Simulation summary

L10 NiCu [P4/mmm] (-0.5% uniaxial strain along [110]) was studied in DFT (LDA) (remark: doubtful), where its density of states within about 0.2 eV of the Fermi energy equals 1.080 states/eV per atom.
Within WC, rhombohedral Cd4MnS5 [No. 160] (-3% biaxial strain in the (0001) plane, other dimensions held) is found to have a maximum site-projected spin moment of 4.541 Bohr magnetons, an E(ε) − E(0) of 20.17 meV/atom and a mean in-plane stress σ∥ (positive = tensile) of -4.693 GPa.
Within PET-OMAD-S+D3(BJ) (machine-learned potential), beta-BiI [No. 12] (remark: without LO-TO splitting) is found to have a highest phonon wavenumber at q = 0 (without LO–TO splitting) of 130 cm-1. As measured, BiI (C2/m) has a highest zone-centre phonon of 115 cm⁻¹ (polarised Raman at room temperature).
Within DFT-r2SCAN, rhombohedral MnGeSe3 [No. 146] (remark: not the ground state) is found to have a density of states within about 0.2 eV of the Fermi energy of 0.646 states/eV per atom and a maximum site-projected spin moment of 3.771 Bohr magnetons.
Within r2SCAN+rVV10, monoclinic ZrTiSiGe [No. 6] (at 9 GPa) is found to have a density of states within about 0.2 eV of the Fermi energy of 0.229 states/eV per atom.
Within DFT-PBEsol, scheelite SrWO4 [I41/a] (-3% biaxial strain in the (001) plane) is found to have a calculated bandgap energy of 4.41 eV.
orthorhombic YAgSe2 [No. 19] was studied in DFT (LDA) (remark: doubtful: it includes the strain energy of another functional's geometry), where its heat of formation equals -1.18 eV atom⁻¹.
zinc-blende ZnS [No. 216] was studied in HSE06@PBE, where its calculated lowest direct band-gap energy E_dir equals 3.182 eV. When it is measured, the band gap is 3.84 eV (β, zincblende).